We ran DFT-PBEsol on TiRuO₃ (R-3m) and found that its V/N is 10.6 Å3/atom.

When AgInSiSe₄ (I-4) is calculated with DFT-HSE06, the V/N is 26.3 Å3/atom.

We ran PET-OMat-S (machine-learned potential) on Au₂In₄Sn (I4mm) (uniaxial [001] strain of -2.4%) and found that its V/N is 24.8 Å3/atom.

Experiment gives C10H10AuN2S8 (P-1) a volume of 13.30 Å³/atom (150 K, diffraction). We ran r2SCAN+D3(BJ) on C₁₀H₁₀AuN₂S₈ (P-1) and found that its V/N is 13.2 Å3/atom.

Experiment gives NdSBr (P21/c) a volume of 27.81 Å³/atom (diffraction). When NdSBr (P4/nmm) is calculated with SevenNet-0 (machine-learned potential), the V/N is 25.0 Å3/atom.

We ran DFT-r2SCAN on ordered In₀.₇₅Al₀.₂₅Sn (Cmmm) and found that its V/N is 25.8 Å3/atom.

We ran rVV10 on ReVS2Se2 (P-6m2) and found that its V/N is 18.7 Å3/atom.

As measured, Pt3Sn (Pm-3m) has a volume of 16.00 Å³/atom (diffraction). When Pt₃Sn (Pmmn) is calculated with MACE-MPA-0 (machine-learned potential), the V/N is 16.8 Å3/atom.